DFT-HSE06 run on MgTaNbO6 (space group P-421m) finished: theoretical E_g^dir = 3.877 eV
DFT-HSE06 run on (110)-oriented KNaH2 surface (space group P4/mmm), 10.3 Å thick finished: theoretical E_g^dir = 3.905 eV
DFT (LDA) run on (110)-oriented chalcopyrite-type NaPN2 surface, 7.0 Å thick finished: theoretical E_g^dir = 2.981 eV
DFT-HSE06 run on alpha-SnSe (space group Pnma), ultrathin sheet, 3-layer-thick film finished: theoretical E_g^dir = 1.389 eV; vs expt.: bulk SnSe (orthorhombic, Pnma): smallest direct gap 1.2 eV (300 K)
HSEsol run on rhombohedral Sb2Te3 (space group R-3m) finished: theoretical E_g^dir = 0.314 eV
DFT-HSE06 run on (110)-oriented chalcopyrite AgGaSe2 surface (space group I-42d), 8.4 Å thick finished: theoretical E_g^dir = 2.378 eV; vs expt.: bulk AgGaSe2 (chalcopyrite, I-42d): band gap 1.8 eV (298 K, direct)
DFT-PBEsol run on Hf2N2O (space group C2/c), (001) surface, 4.8 Å film finished: theoretical E_g^dir = 0.924 eV
PBEsol+D3(BJ)+SOC run on 4H-SnS2, ultrathin sheet, 4-layer-thick film finished: theoretical E_g^dir = 1.464 eV; vs expt.: bulk SnS2 (CdI2 type, P-3m1): smallest direct gap 2.88 eV (single crystal, forbidden direct transitions, optical absorption)
HSE06@PBE run on quartz (SiO2) (space group P3221), (0001) surface plane, 9.1 Å thick finished: theoretical E_g^dir = 5.681 eV; vs expt.: bulk SiO2 (P42/mnm): optical gap 8.75 eV (single crystal, 290 K, optical absorption threshold)
DFT-PBEsol run on (010)-oriented In4P2AsSb surface (space group Cm), 10.7 Å thick finished: theoretical E_g^dir = 0.778 eV
PBE+D3 run on rhombohedral Bi2Se3 finished: theoretical E_g^dir = 0.158 eV; vs expt.: band gap 0.27 eV (tetradymite, 298 K)
DFT-PBEsol run on (11-20)-oriented InGa2As2Sb surface (space group P3m1), 4.2 Å thick finished: theoretical E_g^dir = 1.542 eV
r2SCAN+D3(BJ) run on SnF4 (space group I4/mmm) finished: theoretical E_g^dir = 4.430 eV
DFT (LDA) run on zinc-blende AlP (space group F-43m) finished: theoretical E_g^dir = 3.072 eV; vs expt.: smallest direct gap 3.62 eV
HSE03 run on (110)-oriented thortveitite-type Mg2As2O7 surface, 15.5 Å thick finished: theoretical E_g^dir = 4.838 eV
PW91 run on BaTe, (110)-oriented slab, ≈10 Å thick, Ba → Sr substitution at the outermost Ba sites finished: theoretical E_g^dir = 1.855 eV
DFT-PBE run on (110)-oriented zinc-blende CdSe surface (space group F-43m), 10.9 Å thick finished: theoretical E_g^dir = 1.183 eV; vs expt.: bulk CdSe (zincblende, F-43m): band gap 1.7 eV (300 K)
HSE06@PBE run on As2Te3 (space group C2/m), ultrathin sheet, 4-layer-thick film finished: theoretical E_g^dir = 0.800 eV; vs expt.: bulk As2Te3 (monoclinic, C2/m): band gap 1.0 eV (0 K)
RPBE run on (11-20)-oriented In2AlP2As surface (space group P3m1), 8.2 Å thick finished: theoretical E_g^dir = 1.609 eV
HSEsol run on (11-20)-oriented MgZn3O4 surface (space group R3m), 8.1 Å thick finished: theoretical E_g^dir = 3.165 eV; vs expt.: Mg0.25Zn0.75O (alloy, wurtzite, P63mc): band gap 3.8 eV (film, 300 K, optical absorption)
HSE06@PBE run on SnGeO4 (space group P21/c) finished: theoretical E_g^dir = 2.462 eV
DFT-PBE run on (11-20)-oriented MgInAlO4 surface (space group R3m), 8.2 Å thick finished: theoretical E_g^dir = 1.945 eV
DFT-HSE06 run on (0001)-oriented beta-Si3N4 surface, 4.4 Å thick finished: theoretical E_g^dir = 2.522 eV; vs expt.: bulk Si3N4 (γ, spinel, Fd-3m): band gap 5.05 eV
DFT (LDA) run on YAlO3 (space group R-3c) finished: theoretical E_g^dir = 4.994 eV